{"formula": "orthorhombic Sc9HfZr2", "sg": "Immm", "xc": "r2SCAN+SOC", "average volume per atom [Å³/atom]": 24.0}
{"formula": "rhombohedral CaNiSi2", "sg": "R-3m", "xc": "hybrid DFT (HSE06)", "average volume per atom [Å³/atom]": 17.5}
{"formula": "tetragonal Nb2AlSb3", "sg": "P-4m2", "xc": "MACE-MPA-0 (machine-learned potential)", "average volume per atom [Å³/atom]": 20.5}
{"formula": "monoclinic In3Ga4SbAs6", "sg": "Cm", "xc": "HISS", "average volume per atom [Å³/atom]": 25.5}
{"formula": "monoclinic BaSr3Ag4Sb4", "sg": "C2/m", "xc": "PET-OMat-S (machine-learned potential)", "average volume per atom [Å³/atom]": 30.0}
{"formula": "tetragonal ZrPb2CGe2", "sg": "I-4m2", "xc": "GAM", "average volume per atom [Å³/atom]": 25.3}
{"formula": "orthorhombic V3CuAg", "sg": "Cmcm", "xc": "DFT-PBEsol", "average volume per atom [Å³/atom]": 13.4}
{"formula": "bct In", "case": "uniaxial strain ∥ [001]: -2%", "xc": "DFT (r2SCAN)", "average volume per atom [Å³/atom]": 26.1, "lab value": "unstrained In (I4/mmm): volume 26.02 Å³/atom (diffraction)"}
{"formula": "orthorhombic LuSi", "sg": "Cmcm", "xc": "OFR2", "average volume per atom [Å³/atom]": 19.5}
{"formula": "orthorhombic HfMo2N2", "sg": "Immm", "xc": "hybrid DFT (HSE06)", "average volume per atom [Å³/atom]": 11.8}
{"formula": "rock-salt BaO", "sg": "Fm-3m", "xc": "DFT-PBEsol", "average volume per atom [Å³/atom]": 21.0}
{"formula": "monoclinic TaAu4", "sg": "C2/m", "xc": "DFT-PBEsol", "average volume per atom [Å³/atom]": 16.9}
{"formula": "monoclinic SrCaSc2P2O2", "sg": "Pm", "xc": "DFT (r2SCAN)", "average volume per atom [Å³/atom]": 22.6}
{"formula": "orthorhombic PbSn", "sg": "Pmna", "xc": "r2SCAN+rVV10", "average volume per atom [Å³/atom]": 37.9}
{"formula": "orthorhombic V2Rh3", "sg": "Immm", "case": "under 12 GPa pressure", "xc": "DFT-PBEsol", "average volume per atom [Å³/atom]": 12.8}
{"formula": "cubic MnFe3", "sg": "Pm-3m", "xc": "MACE-MPA-0 (machine-learned potential)", "average volume per atom [Å³/atom]": 11.0}
{"formula": "rhombohedral ordered ZnS0.75Te0.25", "sg": "R3m", "xc": "hybrid DFT (HSE06)", "average volume per atom [Å³/atom]": 22.1}
{"formula": "monoclinic Sr3Mg2CoO6", "sg": "C2", "xc": "hybrid DFT (HSE06)", "average volume per atom [Å³/atom]": 15.3}
{"formula": "tetragonal SrCaHf2N4", "sg": "P4mm", "case": "biaxially strained by +1.6% in the (001) plane", "xc": "DFT-PBEsol", "average volume per atom [Å³/atom]": 16.2}
{"formula": "rhombohedral Ga5PBi3Sb", "sg": "R3m", "xc": "r2SCAN+SOC", "average volume per atom [Å³/atom]": 29.0}
{"formula": "PbSnTe2", "sg": "R3m", "case": "-2.4% uniaxial strain along [1-100]", "xc": "hybrid DFT (HSE06)", "average volume per atom [Å³/atom]": 34.7}
{"formula": "orthorhombic Al2Te3", "sg": "Imm2", "xc": "DFT-PBEsol", "average volume per atom [Å³/atom]": 31.3}
{"formula": "PbFCl-type LaSeF", "sg": "P4/nmm", "xc": "SevenNet-l3i5 (machine-learned potential)", "average volume per atom [Å³/atom]": 20.8}
{"formula": "rhombohedral PbCd5Te6", "sg": "R3", "xc": "DFT-PBEsol", "average volume per atom [Å³/atom]": 35.9}
{"formula": "monoclinic ordered Sr0.75Ca1.25As", "sg": "C2", "xc": "MACE-MPA-0+D3(BJ) (machine-learned potential)", "average volume per atom [Å³/atom]": 28.4}
{"formula": "Mg8SeSTe6", "sg": "Pm", "xc": "TPSS", "average volume per atom [Å³/atom]": 31.7}
{"formula": "orthorhombic Zr2AgGa", "sg": "Pmm2", "xc": "DFT (LDA)", "average volume per atom [Å³/atom]": 18.3}
{"formula": "tetragonal Cd4SnSe5", "sg": "I4/mmm", "case": "uniaxial strain ∥ [110]: +2%", "xc": "DFT (LDA)", "average volume per atom [Å³/atom]": 22.8}
{"formula": "hexagonal NaAuI2", "sg": "P6_3/mmc", "xc": "optB86b-vdW", "average volume per atom [Å³/atom]": 40.1}
{"formula": "rhombohedral HgCd3STe3", "sg": "R3m", "xc": "DFT (r2SCAN)", "average volume per atom [Å³/atom]": 32.7}
{"formula": "cubic MnNi7", "sg": "Fm-3m", "case": "biaxially strained by -2.25% in the (001) plane", "xc": "DFT (r2SCAN)", "average volume per atom [Å³/atom]": 10.6}
{"formula": "orthorhombic GaAlBN3", "sg": "Imm2", "xc": "PET-MAD-S 1.6 (machine-learned potential)", "average volume per atom [Å³/atom]": 9.1}